formula & space group & case & measured & functional & remark & result \\
\hline
Sr2HfPbO6 & P4/mmm & - & - & GGA-PBEsol & doubtful: it includes the strain energy of another functional's geometry & ΔH$_{f}$ -2.58 eV atom⁻¹ \\
Hf2TiS6 & C2/m & -2% biaxial strain in the (001) plane & - & r2SCAN+D3(BJ) & - & calculated smallest direct gap 0.743 eV \\
AlInSb$_{2}$ & R3m, no. 160 & - & - & HSE06@PBE & - & calculated smallest direct gap 1.062 eV \\
BaCaHf$_{2}$O$_{6}$ & P4/mmm & P = 10 GPa & - & WC & - & calculated energy gap 3.60 eV \\
zinc-blende GaAs & F-43m & -3% uniaxial strain along [111] & unstrained GaAs (zincblende, F-43m): band gap = 1.4 eV & GGA-PBE & - & calculated smallest direct gap 0.204 eV \\
Al$_{2}$Mo$_{2}$CN$_{3}$ & P3m1, no. 156 & - & - & GGA-PBE & - & mean density of states in a window of roughly ±0.2 eV centred on E$_{F}$ 0.330 states/eV per atom \\
Sb$_{4}$Se$_{5}$S & - & isolated sheet & - & GGA-PBEsol & doubtful & directionally averaged hole effective mass (harmonic mean) 1.028 m_0 \\
Ti$_{2}$CN & P4/mmm, no. 123 & +1% (100) biaxial strain & - & GGA-PBE & - & mean density of states in a window of roughly ±0.2 eV centred on E$_{F}$ 0.326 states/eV per atom; average band velocity magnitude at E$_{F}$ 5.831 10⁵ m/s; E$_{strained}$ − E$_{unstrained}$ 3.334 meV per atom; direction-averaged in-plane stress σ$_{ip}$ (positive for tension) 5.549 GPa \\
Mg$_{2}$SiO$_{4}$ (magnesium orthosilicate) & P$\bar{3}$m1, no. 164 & - & Mg2SiO4 (spinel, Fd-3m): highest zone-centre phonon = 837 cm⁻¹ (powder, micro-Raman) & PET-OMat-S+D3(BJ) (machine-learned potential) & without LO-TO splitting & highest optical phonon frequency at Γ 964 cm-1 \\
thenardite (sodium sulfate) & - & +1.5% (001) biaxial strain & - & WC & - & calculated energy gap 4.93 eV \\
CuAu-ordered GaInP$_{2}$ & P$\bar{4}$m2, no. 115 & - & GaInP2 (alloy, F-43m): highest zone-centre phonon = 372 cm⁻¹ (infrared transmission) & GGA-PBE & without LO-TO splitting & highest optical phonon frequency at Γ 326 cm-1 \\
NbTa$_{5}$C$_{6}$ & C2/m, no. 12 & ε = +1.6% along [100], all other strain components zero & - & GGA-PBEsol & - & mean density of states in a window of roughly ±0.4 eV centred on E$_{F}$ 0.320 states/eV per atom; E$_{strained}$ − E$_{unstrained}$ 4.692 meV per atom; uniaxial stress (tension positive) 9.189 GPa \\
CdZnTe2 & P-4m2 & -2.4% biaxial strain in the (110) plane & - & GGA-PBEsol & - & frequency of the lowest Γ-point optical mode (negative values denote imaginary frequencies) 39.17 cm-1 \\
In$_{3}$Cu$_{2}$Pd & R3m, no. 160 & under an applied pressure of 4 GPa & - & GGA-PBE & - & cell parameter a 4.307 angstrom; cell parameter along the c axis 21.32 angstrom; density 8.408 g/cc; average nearest-neighbor distance 2.593 angstrom; mean Cu-site bond distance (CN = 8) 2.649 angstrom \\
InTe (indium monotelluride) & P6$_{3}$/mmc, no. 194 & - & InTe (I4/mcm): bulk modulus = 28.7 GPa (high-pressure diffraction) & PBE+D3(BJ) & - & K$_{0}$ 23 GPa \\
LaScO$_{3}$ (lanthanum scandate) & P3m1, no. 156 & - & LaScO3 (Pnma): band gap = 6.0 eV (onset of optical conductivity) & GW (G₀W₀@PBE) & - & calculated smallest direct gap 5.588 eV \\